First-principles data

When C₂₆H₁₆O₂ in P2₁/c (at 0.5 GPa) is calculated with r2SCAN+D4 (remark: doubtful: the cell isn't fully relaxed), the volume is 9 Å³/atom. When C26H16O2 (P21/c) at ambient pressure is measured, the volume is 10.26 Å³/atom (296 K, diffraction). When Nb₃VSe₈ in P6̄m2 is calculated with rVV10, the lowest optical phonon frequency at Γ (imaginary shown as negative) is 16.76 1/cm.